Computed values

r2SCAN gives Ag2 Ca1 in I4/mmm a volume of 22.0 Å³/atom. As measured, Ag2 Ca1 (Imma) has a volume of 23.05 Å³/atom (diffraction).
r2SCAN+rVV10 predicts that Au3 Ta1 Te4 in P4̄3m has a formation energy of -0.19 eV/atom.
HSE06 gives Cs2 F5 Ga1 in P4/mmm a theoretical band gap of 7.69 eV.
HSE06 gives O2 P1 in Fdd2 a magnetic moment of 0.00 μB/atom.
HSE06 predicts that I4 In1 Na1 in Pmn2₁ has a theoretical band gap of 3.16 eV.
r2SCAN, harmonic gives B6 Li4 O12 Ti11 in P2₁/m a lowest optical phonon at Γ (negative if imaginary) by r2SCAN of -41 cm⁻¹, a highest phonon at Γ without the LO shift by r2SCAN of 1019 cm⁻¹, a lowest phonon among the waves that double the cell (negative if imaginary) by r2SCAN of -152 cm⁻¹, a most imaginary phonon (negative, or 0 if there is none) by r2SCAN of -152 cm⁻¹ and a top of the phonon spectrum by r2SCAN of 1019 cm⁻¹.
r2SCAN gives B2 F2 O3 Sn1 in P31m a density of 4.47 g/cm³, an energy above competing phases of -23 meV/atom and a cohesive energy of 5.76 eV/atom.
r2SCAN gives In1 Li1 Mg1 Sn1 in P4mm a phonon-limited resistivity at 300 K along the best direction in r2SCAN of 6.63 μΩ cm, a ratio of the highest to the lowest resistivity by direction in r2SCAN of 1.85, a phonon-limited resistivity at 77 K by Ziman's formula in r2SCAN of 1.51 μΩ cm, a rise of the phonon-limited resistivity with temperature at 300 K in r2SCAN of 0.351 % per K, a Drude lifetime of the electrons at 300 K in r2SCAN of 9.0 fs and a plasma energy in r2SCAN of 8.34 eV.
r2SCAN gives O3 Rb2 Ti1 in P2₁/m a density of 4.07 g/cm³, an energy above competing phases of 50 meV/atom and a cohesive energy of 5.02 eV/atom.
r2SCAN predicts that BePH in P4/nmm has a magnetic moment of 0.00 μB/atom.
phonons alone in PBEsol, at 300 K gives Cu1 Si1 Y1 in P6₃/mmc a mean free path of electrons at 300 K of 8.2 nm.
r2SCAN predicts that Li₅BCH₂ in P6̄m2 has a phonon-limited resistivity at 300 K along the best direction in r2SCAN of 12.84 μΩ cm.
r2SCAN+rVV10 gives Ba1 Li2 N2 Sr1 in P3̄m1 a volume of 15.5 Å³/atom.
optB86b-vdW gives Ca1 O3 Se1 in P2₁/m a formation energy of -1.99 eV/atom.
r2SCAN gives Cd4 Pr1 Pt1 in Cmcm a formation energy of -0.45 eV/atom.
r2SCAN+rVV10 gives H2 Na1 P1 Se4 in Fdd2 a density of 3.44 g/cm³, an energy above competing phases of 54 meV/atom and a cohesive energy of 2.80 eV/atom.
HSE06 gives Ba2CuO2F in R-3m a theoretical least direct gap of 3.86 eV.
r2SCAN predicts that C3 La12 Sn4 in Im3̄m has a density of 6.44 g/cm³ and a states at Fermi level of 0.659 per eV per atom.
r2SCAN predicts that Hf2SeS in P-6m2 has a density of 10.68 g/cm³, an energy above competing phases of 10 meV/atom, a cohesive energy of 6.05 eV/atom and a states at Fermi level of 0.06 per eV per atom.
r2SCAN predicts that Ba1 F1 O3 V1 in Pnma has a volume of 15.4 Å³/atom.
PBEsol gives HBO2 in R3 a magnetic moment of 0.00 μB/atom.
r2SCAN+rVV10 gives K1 O1 Rb1 in R3̄m a formation energy of -1.17 eV/atom.
Boltzmann equation in r2SCAN predicts that Al1 As1 O4 in P3₁21 has a share of the lattice thermal conductivity that is tunnelling between modes at 300 K by the Boltzmann equation in r2SCAN of 9 %, a mean lattice thermal conductivity in r2SCAN at 300 K of 4.65 W/(m K), a ratio of the best direction's lattice thermal conductivity to the worst's at 300 K by the Boltzmann equation in r2SCAN of 2.02, a lattice thermal conductivity in its worst direction at 300 K by the Boltzmann equation in r2SCAN of 3.47 W/(m K) and a mean width of the phonons, as a share of their frequency, at 300 K by the Boltzmann equation in r2SCAN of 1.9 %.
r2SCAN+rVV10 gives huntite-type YSc₃(BO₃)₄ a formation energy of -3.33 eV/atom.